Simulation summary

Formula & Symmetry & Case & Functional & Result & measured \\
\hline
triclinic Ca$_4$SiN$_4$ & P$\bar{1}$ & - & r²SCAN & volumetric mass density 3.12 g/cm3; formation energy ΔE$_{cp}$ relative to the most competing phases 20 meV atom⁻¹; cohesive energy per atom 4.81 eV atom⁻¹ & - \\
Ba2GeSi7O18 & P1 & - & HSE06 & calculated E$_g$^dir 6.38 eV & - \\
orthorhombic AuI & Cmcm & - & HSE06+D3 & volume per atom 31.3 Å^3/atom & AuI (P42/ncm): volume 32.48 Å³/atom (diffraction) \\
orthorhombic Sn$_4$TeSe$_3$ & Cmc2$_1$ & - & r2SCAN+rVV10 & net magnetization 0.00 Bohr magnetons per atom & - \\
MnFe3Pd5 & C2 & - & r²SCAN & volume per atom 14.1 Å^3/atom & - \\
pyrite-type GeN$_2$ & - & - & r²SCAN & volume per atom 8.5 Å^3/atom & - \\
rhombohedral NaPb$_{12}$WS$_{14}$(3$\bar{1}$$\bar{2}$4) slab & R$\bar{3}$ & - & r2SCAN+rVV10 & γ$_{surf}$ 0.40 J/m2 & - \\
hexagonal MgNi$_3$O$_4$ & P6$_3$mc & - & r2SCAN+U & maximum local magnetic moment 1.68 Bohr magnetons; magnetization 0.00 T; energy of the lowest non-ferromagnetic order relative to the ferromagnetic state -52.4 meV per magnetic atom & - \\
orthorhombic IrPt$_4$Cu$_9$Ga$_2$(041) slab & Cmmm & - & RPBE & E$_{ad}$ of C using RPBE 2.49 eV & - \\
orthorhombic Pt$_2$B & Pnnm & - & r²SCAN & shear modulus μ 63 GPa; Young's modulus 173 GPa & - \\
Ca3N22 & Cmmm & - & r²SCAN & net magnetization 0.00 Bohr magnetons per atom & - \\
half-Heusler LiZnN & - & - & HSE06 & calculated energy gap 1.90 eV & band gap 1.91 eV (at an unstated temperature) \\
orthorhombic Mg$_2$Cu(112) slab & Fddd & - & r²SCAN & work function 3.78 eV & - \\
monoclinic Mo$_3$Co$_2$Si$_3$ & Pm & - & r²SCAN & volume per atom 12.5 Å^3/atom & - \\
TlGaO2 & R-3m & - & r²SCAN & volume per atom 13.1 Å^3/atom & - \\
rhombohedral Mg$_2$PBr & R$\bar{3}$m & - & r²SCAN & net magnetization 0.00 Bohr magnetons per atom & - \\
monoclinic Li$_2$HgAl$_2$S$_5$ & Cm & P$_{S}$ center & the study of a defect (r2SCAN, along one configuration coordinate) & room-temperature spectral width of the acceptor emission 0.36 eV; Huang-Rhys factor of the defect 10.6 & - \\
tetragonal AgAu$_2$TaTe$_4$ & P$\bar{4}$2c & - & r2SCAN+rVV10 & volumetric mass density 8.11 g/cm3; formation energy ΔE$_{cp}$ relative to the most competing phases 17 meV atom⁻¹; cohesive energy per atom 3.84 eV atom⁻¹ & - \\
GdSn2TaV8O28 & P21/c & - & r²SCAN & volume per atom 17.3 Å^3/atom & - \\
hexagonal ZrS$_2$ & P6$_3$/mmc & - & r2SCAN+rVV10 & net magnetization 0.00 Bohr magnetons per atom & - \\
monoclinic Co$_3$O$_4$ & C2/m & - & r2SCAN+U+rVV10 & E$_f$ -1.06 eV atom⁻¹ & Co3O4 (cobalt spinel): formation enthalpy -891 kJ/mol, or -1.32 eV/atom \\
tetragonal Ni$_{12}$Ge$_3$Te$_2$ & I4mm & - & r2SCAN+rVV10 & E$_f$ -0.21 eV atom⁻¹ & - \\
Cs3(SH)2(SeH) & P-1 & - & HSE06 & E$_f$ -0.84 eV atom⁻¹ & - \\
Al2(CN2)3 & C2/m & - & r²SCAN & E$_f$ -0.51 eV atom⁻¹ & - \\